DFT-PBEsol run on BaVPO6 (P312) finished: lowest zone-center optical phonon frequency (negative if imaginary) = -112.1 cm^-1, mean high-frequency relative permittivity = 4.685, directionally averaged long-wavelength refractive index = 2.165
DFT-PBEsol run on ScGa2AlN4 (Cmmm), +2% biaxial strain in the (010) plane finished: lowest zone-center optical phonon frequency (negative if imaginary) = 124.2 cm^-1
DFT-r2SCAN run on Zr4Cu (I4/mmm), on the lattice of Zr4Ag finished: density of states within about 0.2 eV of the Fermi energy = 0.998 states/eV per atom, direction-averaged Drude plasma frequency = 2.894 eV, Drude plasma energy ħω_p along the c axis = 2.459 eV, direction-averaged ρλ = 18.80 10⁻¹⁶ Ω m², basal-plane ρλ = 15.98 10⁻¹⁶ Ω m², ρλ along the c-axis = 29.02 10⁻¹⁶ Ω m²
WC run on Hf2ZrGa3Al6 (Fmmm), at 2 GPa finished: density of states within about 0.4 eV of the Fermi energy = 0.312 states/eV per atom
DD-RSH-CAM run on CdZnGeSe4 (I-4), +2.4% uniaxial strain along [100], other dimensions held finished: computed band gap = 2.09 eV
DFT-PBEsol run on Mg6CuGa2 (P-62m) finished: density of states within about 0.2 eV of the Fermi energy = 0.385 states/eV per atom
DFT-PBEsol run on Na2CdGeSeS3 (Cm) finished: mean high-frequency relative permittivity = 5.982, directionally averaged long-wavelength refractive index = 2.446
DFT-HSE06 run on Mg2Zn3S2Se3 (R3m) finished: volume per atom = 23.0 Å³/atom
GFN1-xTB (tight binding) run on GaAl3As3Sb (P3m1), -1.2% biaxial strain in the (0001) plane finished: lowest zone-center optical phonon frequency (negative if imaginary) = -29.58 cm^-1
SevenNet-0 (machine-learned potential) run on Sr4IrAu (P4/mmm) finished: volume per atom = 35.2 Å³/atom
LAK run on MgCu2SnTe4 (P-42m) finished: density of states within about 0.2 eV of the Fermi energy = 0.105 states/eV per atom
BLYP run on InP (P42/mnm) (remark: without LO-TO splitting) finished: top zone-centre optical mode = 309 cm^-1 [experiment: InP (zinc blende (B3), F-43m): highest zone-centre phonon = 306.9 cm⁻¹ (confocal micro-Raman)]